In experiments on MoF3 (R-3c), the density is 4.64 g/cm³. Calculations on molybdenum trifluoride (space group R-3c, #167) with r²SCAN yield a ρ of 4.47 g/cm^3 and a cohesive energy of 4.66 eV atom⁻¹.
Calculations on Mn2NiS3 (space group P63/mcm, #193) with r²SCAN+rVV10 yield an average volume per atom of 16.0 Å³ per atom.
As measured, CdSnAs2 (I-42d) has a Young's modulus of 75 GPa. Calculations on cadmium tin arsenide (space group P-4m2, #115) with r²SCAN yield a shear modulus of 25 GPa and a modulus of elasticity of 66 GPa.
Experiment gives LiI (NaCl structure, Fm-3m) a Young's modulus of 27.45 GPa (polycrystal, 298 K, Voigt-Reuss-Hill average of single-crystal constants, from single-crystal elastic constants). Experiment gives LiI (rock salt, Fm-3m) a shear modulus of 10.89 GPa (single crystal, 295 K, Hill average of single-crystal constants, ultrasonic pulse). With GGA-PBE, we obtain for LiI (space group Pnma) a shear modulus of 3.9 GPa and a modulus of elasticity of 10 GPa.
Calculations on TlCsF4 (space group I4/mcm, #140) with r²SCAN yield an E_form of -2.38 eV atom⁻¹.
With r²SCAN, we obtain for Rb2TlAsI6 (space group Fm-3m) a ρ of 4.41 g/cm^3 and a cohesive energy of 2.29 eV atom⁻¹.
With HSE, we obtain for NbRuAg2O6 (space group C2, #5) a max. atomic moment of 1.59 μ_B, a magnetic polarization J of 0.00 T and a FM stabilisation energy against the most favourable competing order of -25 meV per magnetic atom.
With r²SCAN, we obtain for Os6Re (space group Pnma, #62) a ρ of 22.35 g/cm^3 and a Fermi-level density of states of 0.56 per eV per atom.
Calculations on Mn4ZnO5 (space group I-4, #82) (gap: HSE06, wavelength: 589, thickness: 500) with r²SCAN+U with independent particles and HSE06's gap yield an ε∞ (IPA) of 4.05.
Calculations on MgY2GeO6 (space group R3, #146) with HSE yield a calculated band gap of 6.52 eV.
With GGA-PBE, we obtain for defect chalcopyrite magnesium gallium selenide a magnetic moment of 0.00 Bohr magnetons per atom.
Calculations on BiPt2K (space group P63/mmc, #194) with r²SCAN yield a magnetic moment of 0.00 Bohr magnetons per atom.
Calculations on Bi2Sn2PdLi (space group F222, #22) with GGA-PBE yield a calculated band gap of 0.00 eV.
When Ni2U (P63/mmc) is measured, the saturation moment per atom is 0.0433 μB (hexagonal Laves). With GGA-PBE, we obtain for Ni2U (space group P63/mmc, #194) a max. atomic moment of 1.28 μ_B, a magnetic polarization J of 0.40 T, a magnitude of the spin polarization at the Fermi level of 39 % and a FM stabilisation energy against the most favourable competing order of 20 meV per magnetic atom.
With HSE, we obtain for 2H-AgGaO2 (space group P63/mmc) an E_form of -1.28 eV atom⁻¹.
Calculations on LiMn2CuN (space group P4/mmm) with GGA-PBE yield a calculated band gap of 0.00 eV.
With GGA-PBE, we obtain for Nb4N3 (space group Pm-3m, #221) an average volume per atom of 12.0 Å³ per atom.
Experiment gives V2O5 (Pmmn) a density of 3.36 g/cm³ (293 K). Experiment gives V2O5 (orthorhombic, Pmmn) a cohesive energy of 3802 kJ/mol (atomization energy at 0 K). Calculations on δ-V2O5 (space group C2/c) with r²SCAN yield a ρ of 3.95 g/cm^3, a formation energy with respect to competing phases of 91 meV/atom and a cohesive energy of 5.75 eV atom⁻¹.
Calculations on calcium nitride bromide (space group R-3m, #166) with r²SCAN+rVV10 yield a ρ of 3.60 g/cm^3 and a cohesive energy of 4.36 eV atom⁻¹.
With r²SCAN+U, we obtain for Li2FeTiO4 (space group Cm) a ρ of 4.09 g/cm^3 and a formation energy with respect to competing phases of 39 meV/atom.
Calculations on ThI2F2 (space group I-42d, #122) with r²SCAN+rVV10 yield a ρ of 6.66 g/cm^3, a formation energy with respect to competing phases of 89 meV/atom and a cohesive energy of 5.04 eV atom⁻¹.
Calculations on AlLi2NaF6 (space group R3, #146) with DD-r²SCANH yield a smallest vertical gap relative to the band gap Eg, both from DD-r2SCANH of 0.09 eV.
As measured, Zn2Ba3As4 (C2/m) has a volume of 28.08 Å³/atom (296 K, diffraction). Calculations on Zn2Ba3As4 (space group C2/m, #12) with GGA-PBE yield an average volume per atom of 28.5 Å³ per atom.
With r²SCAN, we obtain for NiMnRe2Si2 (space group Cmcm, #63) (no spin) an average volume per atom of 11.8 Å³ per atom.